First-principles data

Crystal, Space group, Case, expt., Theory, Remark, Result
YPdAu4, R3m, -, -, DFT (r2SCAN), -, product of resistivity and electron mean free path along the c direction 19.94 10⁻¹⁶ Ω m²
CsCaP, P4/nmm, -1% biaxial strain in the (001) plane, -, r²SCAN+D4, -, static dielectric constant κ 11
ordered In₀.₅Ga₀.₅P, "P3m1, #156", at p = 1 GPa, -, GFN1-xTB (tight binding), -, volume 24 Å³ per atom
Zr3Sn, P63/mmc, -, -, PET-OMAD-S (machine-learned potential), -, lowest zone-center optical phonon frequency (negative if imaginary) 69.86 cm⁻¹
CaZn₃Se₄, "Pm, #6", -, -, DFT (r2SCAN), -, lowest zone-center optical phonon frequency (negative if imaginary) 32.80 cm⁻¹; average high-frequency dielectric constant 5.724; long-wavelength refractive index n_∞ averaged over polarisation directions 2.393
Sc₂InAlGaN₅, "Cm, #8", -, -, DFT-LDA, -, effective mass of electrons 0.54 m₀
MgAg6Al, P4/mmm, -, -, PET-MAD-S 1.6 (machine-learned potential), -, VRH shear modulus G 22.96 GPa; Hill Young's modulus E_H 62.74 GPa; second-order elastic constant C11 129.8 GPa; second-order elastic constant C12 38.32 GPa; second-order elastic constant C13 69.05 GPa; second-order elastic constant C33 91.87 GPa
HfTa₂N, "P4/nmm, #129", -, -, hybrid DFT (HSE06), -, DOS within ~0.2 eV of E_F 0.414 states/eV per atom
YAuGe, "P6₃mc, #186", -, "band gap 0 eV (a metal, no gap)", hybrid DFT (HSE06), -, computed band gap E_g 0.0 eV
Ta₄InC₂P, "P6̄m2, #187", -, -, DFT (r2SCAN), -, computed band gap E_g 0.0 eV
InAuSb2, Cmmm, -, -, DFT (PBEsol), -, bulk elastic modulus 57 GPa
lanthanum disulfide, "C2/m, #12", -, -, DD-RSH-CAM, -, computed band gap E_g 3.1 eV
Nb₂Cu, "Fmmm, #69", -, -, DFT (r2SCAN), without LO-TO splitting, highest optical phonon frequency at Γ 211 cm⁻¹
ordered In₀.₅Al₁.₅Ru, "P4/mmm, #123", -, -, hybrid DFT (HSE06), -, DOS within ~0.2 eV of E_F 0.177 states/eV per atom; VRH shear modulus G 75.96 GPa; Hill Young's modulus E_H 191.9 GPa; second-order elastic constant C11 303.1 GPa; second-order elastic constant C12 102.5 GPa; second-order elastic constant C13 96.74 GPa
cesium tellurite, "P321, #150", -, -, DFT (r2SCAN), -, computed lowest direct bandgap 4.054 eV
Ba4SeS5, Cm, -, -, hybrid DFT (HSE06), -, computed band gap E_g 2.6 eV
K₂SICl₃Br₂, "Fmm2, #42", -, -, MACE-MPA-0+D3(BJ) (machine-learned potential), -, E_f -1.1 eV atom⁻¹
TaNi5, Cmmm, -, -, MACE-MPA-0 (machine-learned potential), -, volume 12 Å³ per atom
YScPd₂, "Fm3̄m, #225", -, -, DFT (PBEsol), without LO-TO splitting, highest optical phonon frequency at Γ 206 cm⁻¹
BaSrPtCl, "P2₁/m, #11", -, -, DFT (PBEsol), -, E_f -1.4 eV atom⁻¹
BaZn₂Sn₃, "P6/mmm, #191", -, -, DFT (r2SCAN), -, crystal density 6.473 g cm⁻³; average distance from each atom to its closest neighbor 3.023 Å; a 6.525 Å; lattice constant c 4.342 Å; mean distance between the zinc site and the 6 closest atoms 2.874 Å
Ba₂Lu₂O₅, "P4/mmm, #123", biaxially strained by -1.5% in the (001) plane, -, hybrid DFT (HSE06), -, computed band gap E_g 3.4 eV
CaLa2Ga3, P4/mmm, -2.4% uniaxial strain along [001], -, DFT (r2SCAN), -, volume 26 Å³ per atom
La₆Ga₂NO, "Fm3̄m, #225", -, -, DFT (PBEsol), -, E_f -1.2 eV atom⁻¹
LaYAuGe, "Amm2, #38", in the LaYRhGe lattice, -, hybrid DFT (HSE06), -, computed band gap E_g 0.0 eV
Cd₂ZnSeTe₂, "P3m1, #156", -, -, HSE12, -, computed lowest direct bandgap 1.601 eV
FeAu7, Fm-3m, -, -, BEEF-vdW, not the ground state; without LO-TO splitting, highest optical phonon frequency at Γ 141 cm⁻¹
RuZn₆, "Fm3̄m, #225", -, -, PET-MAD-S 1.6 (machine-learned potential), -, volume 15 Å³ per atom
ScSnTe, P4/nmm, at 4 GPa, -, r²SCAN-L, -, DOS within ~0.2 eV of E_F 0.481 states/eV per atom
AgSc₂BiSe₂, "I4̄m2, #119", -, -, DFT (r2SCAN), -, volume 31 Å³ per atom
Y2B3C, Imm2, -, -, DFT (r2SCAN), -, E_f -0.5 eV atom⁻¹
TiPd₂Cd, "P4/mmm, #123", in the TiPd₂In lattice, -, hybrid DFT (HSE06), -, DOS within ~0.2 eV of E_F 0.593 states/eV per atom; mean Fermi velocity ⟨v_F⟩ 4.432 10⁵ m/s